First-principles data

At the HSE06 level, Ba2NiTeO6 (Fm-3m, No. 225) (remark: not the ground state) shows a net spin moment of 0.20 Bohr magnetons per atom.
According to HSE06, Ti2FeB6 (R-3m, No. 166) has a net spin moment of 0.46 Bohr magnetons per atom.
According to vdW-DF-C09, VZnSe2 (P-4m2, No. 115) has a net spin moment of 0.00 Bohr magnetons per atom.
According to r2SCAN, TiVSeTe3 (P3m1) has a net spin moment of 0.17 Bohr magnetons per atom.
At the r2SCAN level, NbFe4Pd (F-43m) shows a net spin moment of 1.51 Bohr magnetons per atom.
At the HISS level, MnFe2Co3 (P4/mmm, No. 123) (+1.2% equibiaxial strain in (110)) shows a net spin moment of 2.45 Bohr magnetons per atom.
According to HSE06, Cu3Au-type Ni3In (ε_[001] = -1.2%, uniaxial) has a net spin moment of 0.35 Bohr magnetons per atom.
According to PBEsol, FeNiAs (P-62m, No. 189) (remark: not the ground state) has a net spin moment of 0.46 Bohr magnetons per atom.
At the HSE06 level, FeRhCoSi (F-43m) (-2% uniaxial strain along [001]) shows a net spin moment of 1.50 Bohr magnetons per atom.
At the HSE06 level, Pb2MnI6 (P-31m) shows a net spin moment of 0.56 Bohr magnetons per atom.
According to HSE06, Co2RuSi2 (I4/mmm, No. 139) (+2% equibiaxial strain in (001), other strain components zero) has a net spin moment of 0.44 Bohr magnetons per atom.
At the HISS level, SmCu2Ge2 (I4/mmm, No. 139) (remark: not the ground state) shows a net spin moment of 1.18 Bohr magnetons per atom.
At the r2SCAN level, Fe2Co (P-3m1, No. 164) shows a net spin moment of 2.41 Bohr magnetons per atom.
At the AM05 level, Cu2Sb-type manganese aluminum germanide (P4/nmm, No. 129) shows a net spin moment of 0.71 Bohr magnetons per atom. In the lab, it shows a saturation moment per atom of 0.567 μB (Cu2Sb type).
According to LDA+SOC, MnAlTe (F-43m, No. 216) (remark: not the ground state) has a net spin moment of 1.19 Bohr magnetons per atom.
At the PBEsol level, Co3Ga (Fm-3m, No. 225) (remark: doubtful) shows a net spin moment of 1.00 Bohr magnetons per atom.
At the PBEsol level, ZrTi2Co6Sn3 (Immm) shows a net spin moment of 0.50 Bohr magnetons per atom.
According to WC, ScZrRuCo (F-43m) (on the lattice of ScZrRuIr) has a net spin moment of 0.05 Bohr magnetons per atom.
According to PBEsol, Sr3FeCu2O6 (C2/m, No. 12) has a net spin moment of 0.28 Bohr magnetons per atom.
At the LDA level, ZrTiV2O8 (P1) shows a net spin moment of 0.17 Bohr magnetons per atom.
At the HSEsol level, MnCo2Pb (Fm-3m) shows a net spin moment of 1.90 Bohr magnetons per atom.
According to PBEsol, L12 VPt3 (ε_[001] = -1.5%, uniaxial) has a net spin moment of 0.31 Bohr magnetons per atom. Measurements on unstrained VPt3 (Cu3Au type, Pm-3m) find a saturation moment per atom of 0.0253 μB (atomically ordered).
According to TPSSh, CuMg2As2O8 (P-1, No. 2) has a net spin moment of 0.08 Bohr magnetons per atom.
At the PBEsol level, ScMnAsO (P4/nmm) (+1% biaxial strain in the (001) plane) shows a net spin moment of 0.39 Bohr magnetons per atom.
At the LDA level, Cr2SiMoC4 (P3m1, No. 156) (at the lattice parameters of Ti2SiMoC4) shows a net spin moment of 0.51 Bohr magnetons per atom.
According to N12-SX, GeMoTe3 (R-3, No. 148) has a net spin moment of 0.60 Bohr magnetons per atom.
At the r2SCAN level, AgNi2VS4 (P-42m, No. 111) (ε_[110] = +2.4%, uniaxial) shows a net spin moment of 0.25 Bohr magnetons per atom.
At the LDA level, L21 Co2FeAl (-2% equibiaxial strain in (001)) shows a net spin moment of 1.18 Bohr magnetons per atom. Experimentally, unstrained Co2FeAl (L2_1 Heusler, partly disordered, Fm-3m) has a saturation moment per atom of 1.323 μB (SQUID magnetometry).
According to rMS-RPBEl, HfIrPtNi (Pmmm) (on the lattice of TiIrPtNi) has a net spin moment of 0.13 Bohr magnetons per atom.
According to PBEsol, V2MnIr3 (P4/mmm, No. 123) has a net spin moment of 0.45 Bohr magnetons per atom.
At the HSE06 level, Co4AlGa2Ge (Pmmm, No. 47) shows a net spin moment of 0.40 Bohr magnetons per atom.
According to PBEsol, TmBi2O4Br (P4/mmm) (+1.5% biaxial strain in the (001) plane) has a net spin moment of 0.25 Bohr magnetons per atom.